Simulation summary

Compound & Symmetry & Method & Result & experiment \\
\hline
Np2Ni3Si5 & Ibam, No. 72 & r²SCAN & largest atomic moment 3.50 μB; magnetisation 0.00 T; size of the spin polarisation at Fermi level 0.00 %; lead of parallel spins over the best other order -5 meV per magnetic atom & - \\
CaZn2BeO4 & I-42m, No. 121 & r²SCAN & density 4.72 g/cm³; energy above competing phases 89 meV/atom; cohesive energy 4.78 eV/atom & - \\
Cu2MgSiSe4 & Pmn21 & r²SCAN+rVV10 & density 4.74 g/cm³; energy above competing phases 22 meV/atom; cohesive energy 3.84 eV/atom & density = 4.676 g/cm³ (orthorhombic, single crystal, calculated from X-ray cell) \\
Ba4ZrTi3O12 & I4mm, No. 107 & r²SCAN & formation energy -3.4 eV/atom & - \\
spinel ZnIn2O4 & Fd-3m & r²SCAN+rVV10 & density 6.77 g/cm³; energy above competing phases 32 meV/atom; cohesive energy 4.43 eV/atom & - \\
YbMg2Bi2 & P-3m1, No. 164 & HSE & calculated least direct gap 0.78 eV & band gap = 0.2 eV (powder, thermal gap from Arrhenius fit of intrinsic resistivity) \\
Hf2ZrGeO8 (105) surface & I-42m, No. 121 & r²SCAN & surface energy 1.6 J/m2 & - \\
SrBON & R-3c, No. 167 & r²SCAN & density 4.16 g/cm³; energy above competing phases 20 meV/atom; cohesive energy 6.06 eV/atom & - \\